DFT results

According to Boltzmann equation in the hybrid HSE06, PtVO4 (space group Cmmm) (temperature: 300) has a mean frequency-normalised phonon linewidth at 300 K from HSE06 Boltzmann transport of 1.04 % and a relative coherence contribution to the lattice thermal conductivity at 300 K (BTE, HSE06) of 0.62 %. According to GGA-PBEsol, yttrium nickel phosphide (YNi4P2) (space group P42/mnm) has a formation energy per atom of -0.92 eV per atom. At the r2SCANh level, SrCa3La2Sb2O12 (space group P1) shows a magnetization M of 0.00 μB/atom. At the r²SCAN level, SrAg3O4 (space group Pm-3n) shows a bulk modulus B_0 of 129 GPa. According to r²SCAN, intermetallic SrCa2Ir (space group Cmcm) has a density of 4.80 g/cc, an energy relative to competing phases of 26 meV atom⁻¹, a cohesive energy (E_coh) of 3.54 eV per atom and a Fermi-level density of states of 0.55 per eV per atom. Experimentally, NaMgBO3 (C2/c) has a volume of 10.02 Å³/atom (295 K, diffraction). According to r2SCAN+rVV10, NaMgBO3 (space group C2/m) has a cell volume per atom of 9.7 Å3/atom. According to G₀W₀@r2SCAN, with spin-orbit coupling where it matters, averaged at 300 K, over all directions, Cd4ZnSe5 (space group R3m) has an average effective mass of holes in one-shot GW of 0.779 m0. At the r2SCAN+DMFT at 600 K with a fixed double counting level, gadolinium chromium boride (GdCrB4) (space group Pbam) (double counting: fixed, kelvin: 600, wavelength: 633) shows an E_g from paramagnetic DMFT optics of 0.0 eV, a reflectance at a wavelength of 633 nm from dynamical mean-field theory of 48 %, an optical absorption coefficient α at λ = 633 nm (DMFT) of 50.4 per μm, a DMFT optical spectral weight below 0.5 eV relative to band theory of 158 %, a solar absorptance α_s of the smooth metallic surface (DMFT) of 50 % and a visible light transmittance of a 10 nm metal film (DMFT) of 28 %. At the r²SCAN level, thallium copper selenide (TlCu4Se3) (space group P4/mmm) shows an intraband plasma energy at the r2SCAN level of 2.38 eV, a r2SCAN resistivity of a square wire of width 8 nm at 300 K of 74.2 μΩ·cm, a phonon-limited resistivity at 77 K from the Ziman formula (r2SCAN) of 13.86 μΩ·cm, an electron transport lifetime τ_tr at 300 K (Drude model, r2SCAN) of 12.9 fs, a temperature coefficient of resistivity (TCR) due to electron-phonon scattering at 300 K, calculated with r2SCAN of 0.345 % per K and a ρ_max/ρ_min over crystal directions in r2SCAN of 4.69. According to Boltzmann equation in r2SCAN, SrZnB2O5 (space group C2) has a r2SCAN coherence fraction κ_C/(κ_P + κ_C) at 300 K of 8.61 %, a ratio of κ_L in the most conductive direction to that in the least conductive at 300 K (Boltzmann transport, r²SCAN) of 2.02, a worst-direction phonon thermal conductivity k_ph at 300 K (Boltzmann transport, r2SCAN) of 2.05 W/(m·K), an average frequency-normalised phonon broadening at 300 K at the r2SCAN level of 3.7 % and a directionally averaged lattice thermal conductivity κ_L at 300 K from the r2SCAN phonon BTE of 2.95 W/(m·K). At the r²SCAN level, the (0 1 2) surface of intermetallic TaNb12Al3 (space group Pmmm) shows a surface energy σ of 2.52 J/m². According to r²SCAN, Cu3V4O12 (space group Im-3) has a cell volume per atom of 9.7 Å3/atom. At the HSE level, calcium antimonide (Ca3Sb2) (space group Ia-3) shows a calculated VBM–CBM gap of 2.21 eV. According to r²SCAN, radium niobium oxide (RaNb7O9) (space group P4/mmm) has a cell volume per atom of 13.1 Å3/atom. At the r2SCAN+U level, LiCrPO4 (space group P21/m) shows a formation energy per atom of -2.41 eV per atom. At the r2SCAN+D4 level, ordered Hf0.2Ti0.8Se2 (space group P-3m1) shows a magnetization M of 0.00 μB/atom. According to r²SCAN, tetragonal AgInSe2 has a lattice contribution to the thermal conductivity at 300 K, maximized over direction (Boltzmann equation, r2SCAN functional) of 0.85 W/(m·K). According to Boltzmann equation in r2SCAN+U, CaNi(CO3)2 (space group R-3) (remark: without scattering by spins) has a ratio of maximum to minimum directional lattice thermal conductivity at 300 K from the Boltzmann transport equation with r2SCAN+U of 1.21, a lowest directional κ_L at 300 K (r2SCAN+U, phonon BTE) of 6.06 W/(m·K) and a κ_l,avg at T = 300 K from r²SCAN+U of 6.90 W/(m·K). At the r²SCAN level, intermetallic Ni3InSn2 (space group P6/mmm) shows a shear modulus of 59 GPa and a Young's modulus (Y) of 153 GPa. At the AMSET without the carriers' screening of phonons (r2SCAN's bands fitted to HSE06's, with spin-orbit coupling) level, thorium selenide (ThSe2) (space group Pnma) shows an AMSET hole drift mobility at T = 600 K of 12 cm2/V·s, a p-type PF_max (AMSET, 600 K) of 10.4 μW/(cm K²), a p-type Seebeck coefficient S (10¹⁹ cm⁻³, 600 K, AMSET) of 363 μV K⁻¹, a figure of merit zT at 600 K and optimal hole doping, using an assumed value of κ_l of 0.36, a hole mobility μ_h at 600 K along the second-highest-mobility axis (AMSET) of 12 cm2/V·s and a polar optical phonon scattering rate of holes in the pure crystal at 600 K of 231.6 per ps. At the r²SCAN level, ThNBr (space group P4/nmm) shows a calculated VBM–CBM gap of 3.01 eV. At the r2SCAN+rVV10 level, titanium platinum nitride (Ti3PtN) (space group R-3c) shows a hyperbolic bandwidth of 0.00 eV, a C* of 3, a color coordinate L* of 75, a CIELAB a* of -1, a colour coordinate b* of 3 and a minimum plasma energy over polarizations of 2.07 eV. In experiments on MgSnO3 (phase not stated), the optical gap is 3.38 eV (film, direct allowed, spray-deposited from 1:1 Mg:Sn solution, annealed at 500 C, Tauc plot). At the DD-r2SCANH with spin-orbit coupling level, LiNbO3-type MgSnO3 shows a calculated VBM–CBM gap of 5.45 eV. At the r2SCAN+rVV10 level, silver hafnium telluride (Ag4HfTe4) (space group I-42m) shows a cell volume per atom of 30.7 Å3/atom.